Simulation summary

VTiCr₄C₄ in C2/m (cell parameters taken from Cr₄HfVC₄) was studied in LDA, where its net magnetization equals 0.0 μB per atom. Within LDA, FePt in Pm-3m (cell parameters taken from NiFe) (remark: doubtful) is found to have a net magnetization of 1.1 μB per atom. As measured, unstrained FePt (L1_0, P4/mmm) has a saturation moment per atom of 1.7 μB (approximate value, magnetometry). Nb₂CrCN₂ in Imm2 was studied in LDA, where its net magnetization equals 0.3 μB per atom. Within rSCAN, iron aluminate in Fd-3m (uniaxial [110] strain of +2%) is found to have a net magnetization of 0.0 μB per atom. Within PBE, NbMoO5 in Amm2 (at 6 GPa) is found to have a net magnetization of 0.1 μB per atom. SnAlCr₄C₂ in P-6m2 (under biaxial strain of +1.2% in the (0001) plane) was studied in revTPSS, where its net magnetization equals 0.5 μB per atom. Within vdW-DF-cx, Co₈W₂NbTi in P3m1 is found to have a net magnetization of 0.1 μB per atom. W₃Cr₂N₅ in P-6m2 was studied in LDA (remark: doubtful), where its net magnetization equals 0.0 μB per atom. FeCo7 in P4/mmm was studied in PBE, where its net magnetization equals 1.7 μB per atom. Within PBE, NiPtFeRe in Pmmm (remark: not the ground state) is found to have a net magnetization of 0.6 μB per atom. H₄MnO₂BrCl in Cm was studied in PBE+U, where its net magnetization equals 0.6 μB per atom. Within revPBE, NiCoMnGe in F-43m is found to have a net magnetization of 1.2 μB per atom. Measurements on NiCoMnGe (alloy, Fm-3m) find a saturation moment per atom of 1.025 μB (5 K, magnetisation isotherm to 50 kOe). Within PBEsol, Sr2CdOsO6 in Fm-3m is found to have a net magnetization of 0.2 μB per atom. Within LDA, Cu6FeGeS8 in F-43m is found to have a net magnetization of 0.1 μB per atom. Within LDA, Cr2F5 in C2/c is found to have a net magnetization of 1.0 μB per atom. molybdenum dioxide in Fm-3m was studied in PBEsol, where its net magnetization equals 0.7 μB per atom.